Simulation summary

DFT-PBE gives orthorhombic AgIn3 [Cmmm] a density of states within about 0.2 eV of the Fermi level of 0.400 states/eV per atom and a mean Fermi velocity of 11.26 10⁵ m/s.
DFT-PBEsol predicts that RuB2 [Pmmn] (+0.8% biaxial strain in the (001) plane) has a lowest optical phonon at the zone centre (negative if imaginary) of 136.0 cm⁻¹.
DFT (r2SCAN) predicts that orthorhombic trilithium tantalate [Pmn2_1] (uniaxial ε_[001] = +1%, ε⊥ = 0) has a mean distance to the nearest neighbour of 1.895 Å, a shortest distance from Li to its first shell of neighbours of 1.956 Å and a longest distance from Li to its first shell of neighbours of 2.060 Å.
PET-OMAD-S (machine-learned potential) gives orthorhombic zirconium orthogermanate [Cmmm] (under uniaxial strain of +3% in the [100] direction) a volume of 11.3 Å³ per atom. Measurements on unstrained ZrGeO4 (I41/a) find a volume of 10.41 Å³/atom (diffraction).
DFT-PBE predicts that monoclinic Li2Ag3F6 [C2/m] (remark: doubtful: the average over energy may be far from the value at the Fermi level itself, and can even change the other way) has a density of states within about 0.4 eV of the Fermi level of 0.410 states/eV per atom.
SCAN predicts that cubic VFeP [F-43m] has a volume of 12.4 Å³ per atom.
B3LYP gives rhombohedral ordered GeSe0.5Te0.5 [R-3m] (under 1 GPa pressure) a calculated band gap of 1.06 eV.
DFT-PBEsol predicts that CaBe2As2 [P-3m1] (+2% uniaxial strain along [0001]) has an energy relative to the unstrained cell of 2.781 meV/atom and a uniaxial stress, positive in tension of 2.637 GPa.
PBE+D3(BJ) gives orthorhombic AuCuO4 [Amm2] (under 1 GPa pressure) a density of states within about 0.2 eV of the Fermi level of 0.624 states/eV per atom.
DFT (LDA) predicts that Pb2SSe [R-3m] (remark: without LO-TO splitting) has a highest zone-center phonon frequency of 193 cm⁻¹.
DFT (r2SCAN) predicts that B1 calcium monosulfide (-0.75% isotropic strain within the (001) plane) has a hole mass (harmonic mean over directions) of 0.520 m_e.
DFT-PBEsol gives hexagonal Pt6GeSi2 [P-6] (+3% isotropic strain within the (0001) plane) a density of states within about 0.2 eV of the Fermi level of 0.195 states/eV per atom, an energy relative to the unstrained cell of 12.62 meV/atom and a mean in-plane stress, positive in tension of 4.428 GPa.
DFT-PBE predicts that orthorhombic MoCoB [Pnma] has a largest spin moment on one atom of 0.000 μB.
DFT-PBE gives hexagonal LaFe3Sn2 [P6/mmm] a volume of 19.5 Å³ per atom.
DFT-PBEsol gives monoclinic Si3N2P2 [P2_1/m] (constrained to the Ge3N2P2 lattice) a mean distance to the nearest neighbour of 1.937 Å and a mean distance from the Si site to its first shell of neighbours of 1.893 Å.
rev-vdW-DF2 predicts that hexagonal boron monoarsenide [P-6m2] has a calculated band gap of 0.51 eV. Experimentally, BAs (cubic (zinc blende), F-43m) has a band gap of 1.82 eV (single crystal, 300 K, UV-visible absorption).
GW (G₀W₀@PBE) gives aluminium nitride (-1.5% isotropic strain within the (0001) plane) a calculated band gap of 5.84 eV. As measured, unstrained AlN (wurtzite, P63mc) has a band gap of 6.2 eV (298 K).
PBE+D3(BJ) gives GaNbSe4 [P2/m] (-0.8% biaxial strain in the (100) plane) a volume of 21.9 Å³ per atom.
DFT-PBEsol gives trigonal HfTi2W3N6 [P3m1] a density of states within about 0.4 eV of the Fermi level of 0.372 states/eV per atom.
DFT (r2SCAN) predicts that tetragonal Ruddlesden-Popper Sr3Hf2O7 [I4/mmm] (+0.8% isotropic strain within the (001) plane) has a strain normal to the (001) plane of -0.438 %.
HSE06@PBE predicts that triclinic K4PbO4 [P-1] (under 0.5 GPa pressure) has a calculated smallest direct gap of 3.299 eV.
DFT-PBEsol gives Ge3Si11 [Imm2] a hole mass (harmonic mean over directions) of 0.195 m_e.
GW (G₀W₀@PBE) predicts that trigonal ordered AlP0.5As0.5 [P3m1] (under uniaxial strain of -2.4% in the [0001] direction) has a calculated band gap of 2.33 eV.
AM05 predicts that tetragonal nickel [I4/mmm] (under 2 GPa pressure) has a density of states within about 0.2 eV of the Fermi level of 1.465 states/eV per atom, a mean Fermi velocity of 3.072 10⁵ m/s, a spin polarisation near the Fermi level of -67.21 % and a largest spin moment on one atom of 0.588 μB. In experiments on Ni (fcc, Fm-3m) at ambient pressure, the ordered moment is 0.6 μB (for Ni, 0 K, neutron diffraction).